Computed values

antifluorite Na$_2$Se (space group No. 225), (110) in-plane biaxial strain of +1%
functional: HSE06@PBE
calculated smallest direct gap: 2.886 eV

MnAuSb (space group No. 129)
functional: LDA
volume: 19.3 Å³/atom
expt.: MnAuSb (F-43m): volume 21.58 Å³/atom (diffraction)

Cd$_7$Pb (space group No. 123)
functional: PBEsol
calculated band gap: 0.00 eV

Cd2SO (space group P4/mmm)
functional: r²SCAN+rVV10
volume: 16.7 Å³/atom

NaTi$_2$Ni$_6$O$_{13}$ (space group No. 148)
functional: r2SCAN
largest spin moment on one atom: 1.150 μB

HfMnZn (space group No. 40), in the TaMnZn lattice
functional: RPBE
calculated band gap: 0.00 eV

spinel CdCr$_2$S$_4$ (space group No. 227)
functional: LAK
net magnetic moment: 0.86 μB/atom
expt.: saturation moment per atom 0.86 μB (spinel)

CdZnO$_2$ (space group No. 156), (0001) biaxial strain, ε$_∥$ = +2%, ε$_⊥$ = 0
functional: PBE
mean distance to the nearest neighbour: 2.068 Å
shortest distance from Zn to its first shell of neighbours: 1.987 Å
longest distance from Zn to its first shell of neighbours: 2.100 Å

Ca$_2$CuO$_2$Br$_2$, two-dimensional crystal
functional: r2SCAN
lowest optical phonon at the zone centre (negative if imaginary): 57.11 cm⁻¹

SnMgTe$_2$ (space group No. 166), at 3 GPa
functional: PET-OMAD-S (machine-learned potential)
volume: 26.8 Å³/atom

ZrN (space group No. 194)
functional: revTPSS
density of states within about 0.2 eV of the Fermi level: 0.264 states/eV per atom

GeSi$_5$ (space group No. 51), at 4.5 GPa
functional: r2SCAN
remark: without LO-TO splitting
highest zone-center phonon frequency: 532 cm-1